compound	space group	functional	result	measured
seligmannite PbCuAsS3	-	r2SCAN+rVV10	E_f -0.40 eV per atom	-
Ru-In compound RuIn3	P42/mnm	AM05	longitudinal sound speed c_l 4.48 km s⁻¹; transverse sound speed c_T 2.55 km s⁻¹; Debye temperature T_D 299 K	Debye temperature = 258 K (single crystal, calorimetric, specific heat)
PrRu4P12	Im-3	AM05	cell volume per atom 15.1 Å³ per atom	-
L12 TmPt3	-	optB86b-vdW	cell volume per atom 16.7 Å³ per atom	volume = 16.48 Å³/atom (diffraction)
Ba2InSbSe5	Cmc21	r2SCAN+rVV10	a-axis lattice constant 4.304 Å; b 19.022 Å; cell length c 13.157 Å	a = 4.305, b = 18.968, c = 13.034 Å (153 K, diffraction, on the paper's own axes)
hexagonal La2O3	P-3m1	vdW-DF3-opt2	bulk modulus 121 GPa	bulk modulus = 113 GPa (powder, high-pressure equation of state)
LaNi12B6	Cmc21	r2SCANh	net magnetization 0.02 μB/atom	-
tetragonal CsAuI3 perovskite	I4/mmm	rVV10	a-axis lattice constant 8.321 Å; cell length c 12.061 Å	a = 8.285, c = 12.085 Å (tetragonal distorted perovskite, single crystal, 298 K, single-crystal X-ray diffraction)
Ni	Fm-3m	LAK	spin moment at the Ni site 0.98 μ_B	ordered moment = 0.62 μB (for Ni, neutron scattering)
PbFCl-type SrClF	-	vdW-DF-cx	E_f -3.44 eV per atom	-
spinel CdCr2O4	Fd-3m	vdW-DF-cx	spin moment at the Cr site 2.36 μ_B	-
Nb-Mn compound NbMn2	P63/mmc	r2SCAN+D4	spin moment at the Nb site 0.00 μ_B; spin moment at the Mn site 2.94 μ_B	-
ZnAl2O4 spinel	-	r²SCAN	bulk modulus 213 GPa	bulk modulus = 201.7 GPa
half-Heusler TiNiSn	F-43m	r2SCAN, Reuss's bound at 300 K	bulk modulus 133 GPa	bulk modulus = 124.9 GPa
Tl2CeP2S7	P21/c	PBE	a-axis lattice constant 9.842 Å; b 6.794 Å; cell length c 21.501 Å; angle β between lattice vectors a and c 110.18 deg	-
Li2Pd3B	P4332	optB86b-vdW	E_f -0.44 eV per atom	-